First-principles data

Experiment gives CdP2 (Pna21) a volume of 23.07 Å³/atom (diffraction). rhombohedral CdP2 in R3m was studied in rev-vdW-DF2, where its average volume per atom equals 21.9 Å^3/atom.

Within GGA-PBEsol, rhombohedral Nb4GaC2 in R-3m is found to have an average volume per atom of 14.1 Å^3/atom.

Within BEEF-vdW, Pt2Se3 in R-3m (-3% biaxial strain in the (0001) plane) is found to have an average volume per atom of 21.9 Å^3/atom.

cubic CrRu3 in Pm-3m (+0.8% uniaxial deformation along [001]) was studied in BEEF-vdW, where its average volume per atom equals 13.5 Å^3/atom.